Computed values

Within PBEsol, rock-salt TiN in Fm-3m is found to have a bulk modulus K of 302 GPa. When TiN (Fm-3m) is measured, the bulk modulus is 318 GPa (rock-salt).

Within r²SCAN, the (013) surface of LiInSnSe4 in I212121 is found to have a surface energy γ of 0.36 J m⁻².

A (001)-oriented surface of AgZn₂InS₄ in I-42m was studied in r²SCAN, where its surface energy γ equals 0.63 J m⁻².

Ag₂Se (silver selenide) in C2/m (ISPIN = 1) was studied in HSE06, where its volume equals 26.2 Å3/atom. In the lab, Ag2Se (P212121) shows a volume of 19.80 Å³/atom (diffraction).